DFT results

Within HSE06, half-Heusler NiSiTi (under 10 GPa) is found to have a calculated VBM–CBM gap of 1.1 eV.
Within PBE, Ta [Im-3m] (+1.5% biaxial strain in the (001) plane, other dimensions held) is found to have a near-Fermi-level density of states (DOS, window half-width ≈ 0.2 eV) of 1.399 states/eV per atom, an average band velocity magnitude at EF of 5.653 10⁵ m/s, an orientationally averaged unscreened plasma frequency of 8.431 eV, a bare in-plane plasma frequency ωp,ab of 8.375 eV, a ħω_p,c of 8.541 eV and a ρ × λ (directional average) of 4.428 10⁻¹⁶ Ω m². In the lab, unstrained Ta (Im-3m) shows a plasma energy of 6.2 eV and a plasma energy of 7.2 eV (295 K, Drude fit).
cubic MoRuSi [F-43m, no. 216] was studied in PET-OMAD-S (machine-learned potential) (remark: without LO-TO splitting), where its highest phonon wavenumber at q = 0 (without LO–TO splitting) equals 309 cm^-1.
Within PBEsol, AgTi3 [I4/mmm] (on the lattice of AgAl3) is found to have a calculated VBM–CBM gap of 0.0 eV.